Task: estimate the r2SCAN0 result for Ni3TeO6 (No. 146).
Answer: volume 10.2 Å³/atom
When it is measured, the volume is 10.37 Å³/atom (292 K, diffraction).

Q: What does HSE06 give for Mo3K2O10 (No. 15)?
A: The volume is 17.1 Å³/atom.
In experiments on it, the volume is 16.02 Å³/atom (diffraction).

Task: estimate the B3LYP result for orthorhombic BaI2 (Pnma).
Answer: volume 47.5 Å³/atom
Experimentally, it has a volume of 42.18 Å³/atom (diffraction).

Q: What does optB88-vdW give for SbF3 (No. 40)?
A: The volume is 16.0 Å³/atom.
Experimentally, it has a volume of 16.76 Å³/atom (diffraction).